Computed values

1. monoclinic TaBiS₂Se₂ (space group Cm), +1.5% uniaxial strain parallel to [010]: PBE+D3(BJ) cell volume per atom 24 A^3/atom
2. trigonal Zn₂SSe (space group P3m1), biaxial ε∥ = +1.5%, (0001) plane: DFT-PBE wavenumber of the lowest-lying optical phonon at the Brillouin zone centre (negative if imaginary) 62.88 1/cm, ε∞ (isotropic average) 6.530, polarization-averaged long-wavelength refractive index 2.555
3. monoclinic PbTl₂Se₃ (space group C2/m): PET-OMAD-S (machine-learned potential) (remark: without LO-TO splitting) highest phonon wavenumber at q = 0 (without LO–TO splitting) 122 1/cm
4. cubic Ti (space group Im3̄m): CHGNet 0.3.0 (machine-learned potential) cell volume per atom 17 A^3/atom [lab value: volume = 17.68 Å³/atom (298 K, diffraction)]
5. trigonal ScInN₂ (space group P3m1): MACE-MPA-0 (machine-learned potential) second-order elastic constant C44 42.96 GPa
6. monoclinic CoLi₂Si₂O₆ (space group C2/c): PBE+U largest local magnetic moment (spin contribution) 2.710 Bohr magnetons
7. AuGaSSe (space group I212121): SevenNet-0 (machine-learned potential) (remark: doubtful: it relaxed to a cell whose proportions differ from the given one's by over 8%) bulk elastic modulus 53 GPa
8. hexagonal W₃TiC₂ (space group P6₃/mmc): DFT-PBEsol E_form 0.1 eV per atom
9. tetragonal Ti₂ZrBa₃O₉ (space group P4mm), +0.5% uniaxial strain parallel to [001]: rigid-ion Morse (force field) (remark: doubtful) cell volume per atom 14 A^3/atom
10. cubic Cu₂S (space group Pn3̄m): DFT-HSE06 computed band gap 2.1 eV [lab value: Cu2S (chalcocite, P21/c): band gap = 1.2 eV (direct)]
11. cubic GaCuSi (space group F4̄3m): DFT-PBE cell volume per atom 16 A^3/atom
12. MoS₂, 2D form, +1.6% in-plane uniaxial strain perpendicular to the shortest lattice vector, other dimensions fixed: DFT (LDA) energy relative to the unstrained structure 2.903 meV atom⁻¹, uniaxial stress (tension positive) 2.141 N/m
13. orthorhombic NbTaCN (space group Pmm2), +2.4% biaxial strain in (010), no Poisson relaxation: DFT-PBE computed band gap 0.0 eV
14. YGaO3 (space group P63/mmc): DFT-PBEsol bulk elastic modulus 182 GPa
15. tetragonal Cr₂CaBaO₆ (space group P4/mmm), FM state: r2SCAN+rVV10 net magnetic moment μ 0.4 μ_B/atom
16. SrAgOF (space group P4/nmm), at 8 GPa: DFT-PBE computed band gap 0.5 eV
17. hexagonal SnAgAu₂ (space group P6̄m2), biaxial ε∥ = -0.8%, (0001) plane: DFT-PBEsol cell volume per atom 21 A^3/atom
18. tetragonal Ni₂NbHf (space group P4/mmm): DFT-PBEsol E_form -0.2 eV per atom
19. tetragonal Al₈Cu₄Y (space group I4/mmm), +1.5% uniaxial strain parallel to [110]: DFT-PBE DOS near EF (about ±0.4 eV) 0.283 states/eV per atom, energy relative to the unstrained structure 1.642 meV atom⁻¹, tension-positive uniaxial stress 2.350 GPa
20. RbCaInP2 (space group P-4m2), +2.4% biaxial strain in the (001) plane, other dimensions held: GW (G0W0@PBE) computed Eg^dir 1.493 eV
21. rhombohedral CdMgSSe (space group R3m), -1.2% uniaxial strain parallel to [0001]: PET-OMat-S (machine-learned potential) cell volume per atom 26 A^3/atom
22. NbW2Mo3S6Se6 (space group P-62m), +3% uniaxial strain along [0001], other dimensions held: rev-vdW-DF2 average nearest-neighbor distance 2.483 Å, shortest W–neighbor distance in the first coordination shell 2.427 Å, maximum first-shell bond length around tungsten 2.427 Å
23. hexagonal GaAu₂BSi₂ (space group P6̄m2), lattice parameters set to Cu₂GaBSi₂ values: DFT-PBEsol DOS near EF (about ±0.2 eV) 0.262 states/eV per atom
24. Al2PAs (space group P3m1), -3% biaxial strain in the (11-20) plane: GFN1-xTB (tight binding) energy relative to the unstrained structure 14.73 meV atom⁻¹, mean in-plane stress (negative in compression) -3.447 GPa